Simulation summary

With r2SCAN+U, we obtain for LiCuO (space group I4/mmm) a computed VBM–CBM gap of 1.97 eV. Calculations on RuP4 (space group P4_12_12) (temperature: 600, bands: hse06, carriers: holes, doping: 19) with r2SCAN's bands fitted to HSE06's (without spin-orbit coupling) yield an electronic gap of the bands employed (HSE06 hybrid functional) of 1.52 eV. Calculations on the Sr2RhCd(1 0 -1) surface (space group P2_1/m) with r2SCAN meta-GGA yield a work function of 2.34 eV. Calculations on OsBeSi (space group I4mm) (temperature: 300) with r2SCAN+rVV10 yield a maximum directional lattice thermal conductivity at 300 K from the Boltzmann transport equation with r2SCAN of 31.64 W m-1 K-1, a r2SCAN-BTE orientationally averaged lattice thermal conductivity at 300 K in the isotopically pure limit of 32.59 W m-1 K-1, a fractional four-phonon contribution to the inverse lifetime of heat-carrying phonons at 300 K from Boltzmann transport theory at the r2SCAN level of 2.0 %, a Λ at κ_cum/κL = 0.5 (r2SCAN phonon BTE, 300 K) of 80.3 nm, an aa component of the lattice thermal conductivity tensor at 300 K (BTE with r2SCAN force constants) of 31.64 W m-1 K-1 and a phonon thermal conductivity along b at 300 K from r²SCAN Boltzmann transport calculations of 31.64 W m-1 K-1. Calculations on KTlTi2V2O10 (space group Pna2_1) with r2SCAN+U yield a formation enthalpy of -2.61 eV atom⁻¹. With r2SCAN meta-GGA, we obtain for ZnSn2Cl6 (space group P1) a cell volume per atom of 30.3 Å^3/atom. Calculations on GaAlF4 (space group Cc) with an optimally tuned hybrid (PBE-based, with a spin-orbit correction) yield a computed energy difference ΔEg between the smallest direct and fundamental band gaps using the optimally tuned (OT) hybrid of 0.59 eV. With r2SCAN meta-GGA, we obtain for NaBa2CaHf3TaO12 (space group P1) a net magnetic moment μ of 0.00 μB per atom. Calculations on Zr4AsN4Br2 (space group R-3m) with r2SCAN+rVV10 yield a formation enthalpy of -1.76 eV atom⁻¹. Experimentally, Zn2TiO4 (cubic inverse spinel, Fd-3m) has an optical gap of 3.44 eV (direct Tauc plot, phase assigned within multiphase powder, diffuse reflectance Tauc plot). Calculations on Zn2TiO4 (space group P4122) with QSGW with the vertex yield a QP energy gap at the vertex-corrected QSGW level of 5.36 eV and a lowest direct QP bandgap (QSGW incl. vertex correction) of 5.36 eV. Calculations on K2Na2ScIn3O8 (space group R-3m) (wavelength: 248, thickness: 2000, diameter: 50, bias: 3, gap: HSE06, bands: semilocal) with HSE06, with r2SCAN's spin-orbit correction yield a computed photodiode Eg of 3.99 eV. With Meep, on r2SCAN with the gap of HSE06, we obtain for SrLaRhTiO6 (space group P21) (gap: HSE06, wavelength: 193, period: 100, width: 30, height: 150) a wire-grid extinction ratio (ER) at λ = 193 nm of 36.3 dB and a 193 nm transmittance as a wire-grid polarizer of 23 %. With r2SCAN meta-GGA, we obtain for Zr3B4S (space group P-6m2) a resistivity ρ at 300 K of 12.0 μΩ cm. Experiment gives ThCu2P2 (P-3m1) a volume of 18.18 Å³/atom (diffraction). Calculations on ThCu2P2 (space group P-3m1) with LAK yield a cell volume per atom of 18.8 Å^3/atom. Calculations on BaMg2Bi2 (space group Pnma) (temperature: 600, bands: hse06, carriers: electrons, doping: 19) with phonons at Γ and the response to a field (r2SCAN+rVV10) yield a static dielectric constant εs (AMSET input) of 20.3 and an effective POP energy of 13 meV. With G₀W₀@HSE06 (with r2SCAN's spin-orbit coupling added), we obtain for Th(TeO3)2 (space group P2_1/c) (start: HSE06) a smallest direct quasiparticle gap from G0W0 on top of HSE06, including SOC of 5.97 eV and a smallest vertical gap relative to the band gap Eg, both from HSE06-based G₀W₀ with spin-orbit effects included of 0.05 eV. Experiment gives B2O3 (phase not stated) a formation enthalpy of -1273 kJ/mol (298 K). Calculations on B2O3 (space group Pbcn) with r2SCAN meta-GGA yield a formation enthalpy of -2.52 eV atom⁻¹. Calculations on the NO2F(0 1 3) surface (space group Aea2) with r2SCAN+rVV10 yield a surface energy σ of 0.05 J/m². With r2SCAN+rVV10, we obtain for K3VO4 (space group Pnma) a shear modulus of elasticity of 17 GPa and an E of 45 GPa. Calculations on BiInSe (space group Pnma) (temperature: 300) with derived from AMSET without the carriers' screening of phonons (r2SCAN's bands fitted to HSE06's, with spin-orbit coupling), and from the phonons' Boltzmann equation (r2SCAN+rVV10) yield a peak n-type ZT at 600 K with the lattice thermal conductivity scaled from 300 K of 0.43. With isotropic Eliashberg theory in r2SCAN, we obtain for Nb2MoSe (space group P4/nmm) (spin-orbit: if heavy) an isotropic Eliashberg Tc of 9.6 K. Calculations on CaPo (space group P63/mmc) with r2SCAN+rVV10 yield a net magnetic moment μ of 0.00 μB per atom. With r2SCAN+rVV10, we obtain for Sn2O3 (space group R-3) a ρ_calc of 5.64 g cm⁻³, an E_hull (compound itself excluded from the hull) of 85 meV atom⁻¹ and a cohesive energy of 4.77 eV atom⁻¹. With DFT (PBEsol), we obtain for CaLaH5 (space group P4/mmm) a cell volume per atom of 11.3 Å^3/atom. With r2SCANh, we obtain for Re4Os2Ir (space group Cmcm) a formation enthalpy of -0.19 eV atom⁻¹. With r2SCAN+DMFT at 600 K with no U on the anions, paramagnetic, from the conductivity under 0.5 eV, we obtain for Ni11GaGe4Si2O24 (space group P-3m1) (double counting: following, bands: r2scan, kelvin: 600, wavelength: 5000) a plasma energy ħω_p from σ1(ω) below 0.5 eV in dynamical mean-field theory of 1.80 eV. With r2SCAN meta-GGA, we obtain for ZnBeVBO6 (space group C2) a ρ_calc of 3.80 g cm⁻³, an E_hull (compound itself excluded from the hull) of 143 meV atom⁻¹ and a cohesive energy of 5.65 eV atom⁻¹. Calculations on Pr2ZnGe4 (space group Pnma) (wavelength: 633, thickness: 10) with PBEsol, for the best-conducting or the mean polarisation yield a lowest plasmon energy ħω_p (highest-conductivity or averaged polarization) of 14.68 eV. With r2SCAN meta-GGA, we obtain for Al3B5 (space group R-3m) a formation enthalpy of 0.10 eV atom⁻¹. Calculations on Li2TiMoO6 (space group R3) with r2SCANh yield a static εr of 30.2. With r2SCAN meta-GGA, we obtain for Sc3SeS3 (space group Cm) a net magnetic moment μ of 0.00 μB per atom. With Ziman's formula (on r2SCAN's electron-phonon coupling, with PBEsol's spin-orbit correction), we obtain for ScZrGeTe (space group R3m) (spin-orbit: if heavy) a d ln ρe-ph/dT at T = 300 K (r2SCAN, SOC-corrected where applicable) of 0.360 % per K.